| Crystal | Symmetry | System | experimental value | Functional | Remark | Result |
|---|---|---|---|---|---|---|
| Lu2PCl2Br | #10 | - | - | PET-OMat-S+D3(BJ) (machine-learned potential) | - | lowest ω_opt(Γ) (< 0 if imaginary) -55.97 cm-1 |
| WTiCN | #160 | at 6 GPa | - | MS2 | - | near-Fermi-level density of states (DOS, window half-width ≈ 0.2 eV) 0.315 states/eV per atom; Fermi-surface average of vF 6.666 10⁵ m/s |
| ordered Sn0.125Si0.875C | #8 | -1.5% uniaxial strain along [001] | - | PET-OMat-S (machine-learned potential) | - | atomic volume 11.0 A^3/atom |
| ditantalum nitride (Ta2N) | #166 | - | - | WC | - | near-Fermi-level density of states (DOS, window half-width ≈ 0.2 eV) 0.585 states/eV per atom; Fermi-surface average of vF 4.328 10⁵ m/s |
| NiMoWNb | #216 | - | - | MACE-MPA-0 (machine-learned potential) | - | bulk modulus B0 233 GPa |
| Pt3Pd2 | #166 | - | - | MACE-MPA-0 (machine-learned potential) | - | enthalpy of formation -0.03 eV atom⁻¹ |
| Pb7Co2Er | #139 | - | - | PBE | - | enthalpy of formation 0.13 eV atom⁻¹ |
| AlGa6Sb7 | #44 | - | - | LDA | doubtful: the gap is so narrow that the bands may be crossed or inverted | calculated E_gap 0.04 eV |
| disilicon dinitride oxide (Si2N2O) | #36 | -1% uniaxial strain along [100] | - | PBE0@PBE | - | calculated Eg^dir 7.442 eV |
| Ni9Pt2Fe | #123 | - | - | PET-OMat-S (machine-learned potential) | - | enthalpy of formation -0.07 eV atom⁻¹ |
| Zr2SnCaSe6 | #123 | - | - | SCAN | - | calculated E_gap 0.36 eV |
| tungstenite (tungsten disulfide) | #194 | - | WS2 (single layer, P63/mmc): hole mass 0.39 m_e (monolayer, film, 300 K, parabolic fit of ARPES bands) | rVV10 | - | harmonic mean of the directional hole effective masses 0.677 m_e |
| lead scandium tantalate (Pb2ScTaO6) | #25 | - | - | HSEsol | - | calculated Eg^dir 3.727 eV |
| WMo3SeTe7 | Pm | - | - | PBE+D3(BJ) | - | minimum first-shell coordination distance d_min of Se 2.631 Å; longest Se bond length in the first coordination shell 2.671 Å |
| ordered AlP0.5As0.5 | #115 | - | - | GW (G0W0@PBE) | - | calculated E_gap 2.09 eV |
| PtRuMn2As2 | #31 | on the lattice of Mn2RuPtP2 | - | PBEsol | - | near-Fermi-level density of states (DOS, window half-width ≈ 0.4 eV) 0.469 states/eV per atom; spin polarization around the Fermi energy -20.73 %; largest local magnetic moment (spin contribution) 2.905 μ_B |
| chalcopyrite copper indium diselenide | #122 | - | volume 24.26 Å³/atom (diffraction) | r2SCAN | - | atomic volume 24.6 A^3/atom |
| Heusler InFeCo2 | #225 | - | - | LDA | doubtful | near-Fermi-level density of states (DOS, window half-width ≈ 0.2 eV) 0.412 states/eV per atom; spin polarization around the Fermi energy -2.06 % |
| 2H-tungsten diselenide | #194 | -1% biaxial strain in the (0001) plane | unstrained WSe2 (P63/mmc): highest zone-centre phonon 310 cm⁻¹ (resonant Raman scattering) | LDA | without LO-TO splitting | ω_max(Γ) 313 cm-1 |
| GeSi2 | Imma | at 6 GPa | - | PBEsol | - | length of lattice vector a 3.823 Å; length of lattice vector b 11.47 Å; c-axis lattice parameter 5.403 Å; ρ_calc 3.611 g/cm^3; average nearest-neighbor distance 2.325 Å; minimum first-shell coordination distance d_min of Si 2.308 Å |
| ScVSiGe | Pmc21 | - | - | PBEsol | - | atomic volume 15.6 A^3/atom |
| tin monoxide (SnO) | - | freestanding sheet, +3% uniaxial strain along a shortest lattice vector, other dimensions held | - | r2SCAN | - | conduction-band effective mass 0.96 m_e |
| Bi2In2Pd3Co3 | #25 | - | - | PET-OMat-S (machine-learned potential) | - | polycrystalline shear modulus in the Voigt-Reuss-Hill approximation 25.50 GPa; modulus of elasticity (Hill average) 70.33 GPa |
| Zn5Mg2O7 | #160 | - | - | rigid-ion Morse (force field) | - | elastic stiffness coefficient c44 30.71 GPa; Poisson's ratio (Hill) 0.385; speed of sound (longitudinal, polycrystalline) 6.212 km/s; polycrystalline shear wave velocity 2.689 km/s; Debye temperature derived from elastic moduli 397.4 K |